First-principles data

According to HISS, a (10-10) slab of Cs3F2Cl [P-3m1] (3.8 Å slab) has a calculated E_g (direct) of 6.125 eV.

At the r2SCAN level, the (100) surface of Al2BP2As [I-4m2] (9.1 Å film) (remark: doubtful: the gap is so narrow that the bands may be crossed or inverted) shows a calculated E_g (direct) of 0.750 eV.

According to PBEsol, a (110) slab of Cu2Ac2O5 [C2/m] (7.8 Å slab) has a calculated E_g (direct) of 0.675 eV.

At the LDA level, a sheet of HfS2Cl2 [C2/m] (1-layer) shows a calculated E_g (direct) of 1.881 eV.

According to r2SCAN, a (11-20) slab of ordered Mg0.25Hg0.5Zn0.25S [R3m] (10.1 Å slab) has a calculated E_g (direct) of 1.732 eV.

According to HISS, a (110) slab of Ga2InSb3 [Cmc21] (8.6 Å slab) has a calculated E_g (direct) of 1.927 eV.

At the HSE12s level, a (100) slab of AlSc2Y2N5 [C2/m] (14.1 Å slab) shows a calculated E_g (direct) of 0.429 eV.

According to mTASK, a (010) slab of SnIn2TeO8 [Cmmm] (10.5 Å slab) has a calculated E_g (direct) of 2.493 eV.

According to LDA, a (11-20) slab of AgLuTe2 [P-3m1] (10.6 Å slab) has a calculated E_g (direct) of 0.896 eV.

At the HISS+SOC level, a (100) slab of CuAgCs2Br6 [I4/mmm] (14.8 Å slab) shows a calculated E_g (direct) of 1.239 eV.

According to rSCAN, a (10-11) slab of A-La2O3 (11.8 Å slab) has a calculated E_g (direct) of 1.651 eV. As measured, La2O3 (C-form, Ia-3) has an optical gap of 5.6 eV (film, onset of strong absorption, UV absorption edge).

At the r2SCAN+rVV10 level, a (100) slab of ordered In0.25Ga0.75N [I-42m] (4.6 Å slab) shows a calculated E_g (direct) of 0.844 eV. Measurements on In0.25Ga0.75N (alloy, P63mc) find a band gap of 2.55 eV (film, 105 nm, 295 K, optical transmission).